Simulation summary

Q: What does DFT (PBEsol) give for Ba2INaO6 (Fm-3m)?
A: The polycrystalline longitudinal sound velocity is 5.089 km s⁻¹, the aggregate shear-wave velocity VS is 2.939 km s⁻¹ and the θD from the mean sound velocity is 399.9 K.

Q: What does DFT (PBEsol) give for Fe2K6O5 (Cm)?
A: The largest single-site spin moment (m_max) is 3.179 μB.

Q: What does RPA@r2SCAN give for RuY (P63/mmc)?
A: The formation energy is -0.2 eV/atom.

Q: What does hybrid DFT (HSE06) give for BaO3V (Cmmm)?
A: The cell volume per atom is 12 Å^3/atom.

Q: What does PET-OMat-S (machine-learned potential) give for Ni5Cu3In4 (P3m1)?
A: The cell volume per atom is 14 Å^3/atom.

Task: estimate the DFT (PBEsol) result for CuNiSi2Zr (I-4m2).
Answer: lowest zone-center optical phonon frequency (negative if imaginary) 165.3 cm^-1

Task: estimate the SCAN+rVV10 result for AgCr4MnSe8 (F-43m).
Answer: magnetic moment per atom 1.1 μB per atom

Task: estimate the r2SCAN+rVV10 result for NbS2Se2Ti (R3m) (3 GPa).
Answer: unit cell dimension a 3.374 Å, c 35.77 Å, D_calc 5.126 g/cm³, average nearest-neighbor distance 2.482 Å and mean Ti-site bond distance (CN = 6) 2.487 Å

Q: What does hybrid DFT (HSE06) give for Mn3TiV6Zr2 (Immm) (+1% [001] uniaxial strain, lateral dimensions fixed)?
A: The calculated band gap is 0.0 eV.

Task: estimate the PBEsol+DMFT result for HfO8Ta2Ti (P2/m) (7.5 GPa).
Answer: largest screened d-shell local moment in the paramagnetic phase 0.837 μB, largest instantaneous d-shell magnetic moment 1.341 μB and quasiparticle mass enhancement 1/Z 2.428

Task: estimate the SG4 result for Ag3Al2InSe6 (I212121) (remark: doubtful: it includes the strain energy of another functional's geometry).
Answer: formation energy -0.5 eV/atom

Q: What does DFT (PBEsol) give for Pb5Se2Sn2Te5 (R3m) (3 GPa)?
A: The cell volume per atom is 30 Å^3/atom.

Q: What does LDA+SOC give for GeSnTe3 (P-31m) (ε_biax = -3% in the (0001) plane, all other strains zero)?
A: The density of states N(E) averaged over approximately EF ± 0.2 eV is 0.337 states/eV per atom.

Task: estimate the DFT (LDA) result for HfRuSc (Pmmm).
Answer: density of states N(E) averaged over approximately EF ± 0.4 eV 0.838 states/eV per atom

Q: What does evGW0@r2SCAN give for O7TaY3 (Cmcm) (shear strain of +2.25% between the [001] and [100] directions)?
A: The calculated smallest direct gap is 5.898 eV.

Q: What does r2SCAN+D3(BJ) give for C26H28N4O2 (P21/c)?
A: The lowest zone-center optical phonon frequency (negative if imaginary) is 32.99 cm^-1.

Q: What does PBEsol+D3(BJ)-ATM give for O9Sr3Ta2Ti (P-3m1)?
A: The single-crystal elastic constant C33 is 297.1 GPa, the single-crystal elastic constant C44 is 126.4 GPa, the polycrystalline Poisson's ratio ν (Hill average) is 0.281, the polycrystalline longitudinal sound velocity is 6.726 km s⁻¹, the aggregate shear-wave velocity VS is 3.713 km s⁻¹ and the θD from the mean sound velocity is 532.0 K.

Task: estimate the DFT (r2SCAN) result for CuSn2 (Fm-3m).
Answer: polycrystalline longitudinal sound velocity 3.435 km s⁻¹, aggregate shear-wave velocity VS 1.296 km s⁻¹ and θD from the mean sound velocity 155.9 K

Task: estimate the PET-OMat-S (machine-learned potential) result for MnPtPdCu (F-43m) (remark: not the ground state).
Answer: lowest zone-center optical phonon frequency (negative if imaginary) 125.5 cm^-1

Task: estimate the hybrid DFT (HSE06) result for Bi2FeO6Ru (P4/mmm).
Answer: calculated band gap 0.0 eV

Task: estimate the MS-PBEl result for Sn5Zn3 (Pmmm) (remark: doubtful).
Answer: density of states N(E) averaged over approximately EF ± 0.2 eV 0.399 states/eV per atom

Q: What does hybrid DFT (HSE06) give for Cu4LiNi7 (Pmm2) (remark: doubtful: it includes the strain energy of another functional's geometry)?
A: The formation energy is 0.0 eV/atom.

Q: What does hybrid DFT (HSE06) give for CoPd3 (I4/mmm)?
A: The magnetic moment per atom is 0.8 μB per atom.
In the lab, CoPd3 (alloy, Fm-3m) shows a saturation moment per atom of 0.85 μB (magnetic induction).

Q: What does PBEsol+DMFT give for Al2CrFe5 (I4/mmm) (under uniaxial strain of +1.2% in the [001] direction)?
A: The largest screened d-shell local moment in the paramagnetic phase is 1.850 μB and the largest instantaneous d-shell magnetic moment is 2.349 μB.

Task: estimate the DFT (r2SCAN) result for Ag3LaO4 (Pm-3n).
Answer: formation energy -1.2 eV/atom

Q: What does PBEsol+DMFT give for C10H8Cl2CuI2N2 (P-1) (under uniaxial strain of +0.5% in the [100] direction)?
A: The largest screened d-shell local moment in the paramagnetic phase is 0.711 μB and the largest instantaneous d-shell magnetic moment is 0.861 μB.

Task: estimate the QSGW result for GaO3Si (P-31m).
Answer: calculated band gap 7.4 eV

Q: What does DFT (PBEsol) give for Au3F7Fe (Cmmm)?
A: The cell volume per atom is 17 Å^3/atom.

Q: What does r2SCAN+rVV10 give for CoRh (Pnma)?
A: The density of states N(E) averaged over approximately EF ± 0.2 eV is 0.766 states/eV per atom, the spin polarization near EF is -51.96 % and the largest single-site spin moment (m_max) is 2.122 μB.

Task: estimate the DFT (r2SCAN) result for Ga2NTi2Y2 (I4/mmm).
Answer: cell volume per atom 22 Å^3/atom

Task: estimate the PET-OMat-S (machine-learned potential) result for B4Co3Fe (Pm).
Answer: lowest zone-center optical phonon frequency (negative if imaginary) 184.3 cm^-1

Q: What does HSE06+D3 give for C7H8N4Te (P21) (-3% biaxial strain in the (010) plane, other dimensions held)?
A: The calculated smallest direct gap is 2.397 eV.